First-principles data

| Crystal | Space group | System | experiment | Functional | Remark | Result |
|---|---|---|---|---|---|---|
| rocksalt HfC (001) surface | - | 6.9 Å film | HfC (Fm-3m): work function 3.47 eV (298 K) | GGA-PBEsol | - | WF 3.94 eV |
| zinc-blende GaSb | F-43m | (110) surface, 8.6 Å film | ionisation energy 4.91 eV ((110) face) | GGA-PBEsol | - | ionization potential 4.53 eV |
| KLaTe2 | R-3m | point defect Va_Te^{0}, 28-atom cell | - | GGA-PBE | - | avg. 1NN radial relaxation around the defect (+ outward, − inward) 0.097 Å; largest displacement of a host atom 0.149 Å |
| LuTe2 | P4/nmm | point defect Va_Te^{0} (5-fold site), 24-atom cell, Te-rich | - | PET-OMat-S (machine-learned potential) | - | defect formation energy 2.71 eV |
| In5P4As (11-20) surface | R3m | 4.2 Å film | - | LDA | - | conduction band minimum below the vacuum level 3.71 eV |
| calcite-type AlBO3 | - | point defect Ge_B, 1 in 8 | - | vdW-DF2 | - | cell spin magnetic moment 1 μ_B; maximum spin magnetic moment on a single atom 0.403 μ_B |
| Fe3Pt4Ni5 | Pmmm | point defect Zn_Pt (site 1 of 2), 12.5% Zn | - | GGA-PBEsol | - | density of states within about 0.4 eV of the Fermi energy 0.950 states/eV per atom; electron spin polarization in an energy window around EF -54.89 %; cell spin magnetic moment 27.1 μ_B; maximum spin magnetic moment on a single atom 3.026 μ_B |
| LaBiO2I2 | P4mm | - | - | PBE+D3(BJ) | - | formation energy from the elements -2.06 eV per atom |
| TiBi2AlO6 (11-20) surface | R-3 | 11.1 Å film | - | GGA-PBE | doubtful: it includes the strain energy of another functional's geometry | E_surf 0.37 J m-2 |
| Pb3Sn2Se2S3 | C2/m | - | - | LDA | - | formation energy from the elements -0.52 eV per atom |
| FeCo2Ni | R3m | - | - | PET-OMat-S (machine-learned potential) | - | volume 11.0 Å³/atom |
| wurtzite AlAs (11-20) surface | P63mc | 6.0 Å film | AlAs (zincblende, F-43m): electron affinity 3.51 eV (298 K) | r²SCAN | - | conduction band minimum below the vacuum level 4.45 eV |
| Nb5Se2S2 | C2/m | - | - | optB88-vdW | doubtful: it includes the strain energy of another functional's geometry | formation energy from the elements -0.82 eV per atom |
| KNiFeAs2 | I-4m2 | - | - | MACE-MPA-0 (machine-learned potential) | - | volume 19.9 Å³/atom |
| BiSbS2I2 | Pmn21 | 2D sheet, 1 layer | - | HSE | - | ionization potential 6.17 eV |
| WSSe | C2/m | sheet, 1 layer | - | LDA | - | conduction band minimum below the vacuum level 3.94 eV |
| SnSiGe (010) surface | Cm | 8.4 Å film, hydrogen-capped | - | GGA-PBE | - | conduction band minimum below the vacuum level 3.51 eV |
| Mg2SnZnO4 | Cmmm | - | - | SevenNet-l3i5 (machine-learned potential) | - | volume 11.7 Å³/atom |
| GeSi3C3Sn (11-20) surface | R3m | 5.0 Å film | - | r²SCAN | - | density of states within about 0.2 eV of the Fermi energy 0.275 states/eV per atom |
| Sb4TeS5 | - | 2D sheet | - | HSE06+D3(BJ) | - | calculated bandgap energy 1.29 eV |
| As2Te3 | C2/m | 2D sheet, 2 layers | - | PBEsol+D3 | - | effective mass of electrons 0.07 m0 |
| GaAl3O6 | R3 | point defect Va_Al^{0} (site 1 of 3), 40-atom cell | - | LDA | - | cell spin magnetic moment 3 μ_B; maximum spin magnetic moment on a single atom 0.368 μ_B |
| BN | P-6m2 | sheet, 1 layer | BN (cubic, F-43m): electron affinity -0.3 eV | HSE | - | conduction band minimum below the vacuum level 0.96 eV |
| HfTaSe4 | P2/m | - | - | PBE+D3(BJ) | - | volume 22.4 Å³/atom |
| MgP2SnS6 | C2 | 2D sheet, 1 layer | - | r²SCAN+rVV10 | - | hole effective mass mh* harmonically averaged over directions 0.829 m0 |
| Al5P3Sb2 | R3m | (11-20) surface, 8.2 Å film | - | PET-MAD-S 1.6 (machine-learned potential) | - | E_surf 0.68 J m-2 |
| β-Ge3N4 | P63/m | neutral N vacancy (site 1 of 2), 28-atom cell, N-rich | - | GGA-PBE | - | defect formation energy 2.55 eV |
| Co2NiSi6 | P-3m1 | (11-20) surface, 3.8 Å film | - | PET-OMat-S (machine-learned potential) | - | E_surf 1.50 J m-2 |
| CaMg2Bi2 | P-3m1 | - | - | HSE | - | calculated smallest direct gap 0.938 eV |
| TaSi2 | - | (0001) film, about 9 Å thick, with Sn for the outermost Si | - | GGA-PBEsol | - | mean nearest-neighbour (NN) spacing 2.615 Å; vertical distance between the top and bottom atoms 8.910 Å; nearest-neighbour separation between a substitutional atom and the host film 2.740 Å |
| scheelite LuVO4 | - | point defect Va_V^{0}, 24-atom cell, from the pure elements | - | GGA-PBE | - | defect formation energy 15.40 eV |
| W3MoSe4Te2S2 | Pm | - | - | PBE+D3(BJ) | - | calculated bandgap energy 0.63 eV |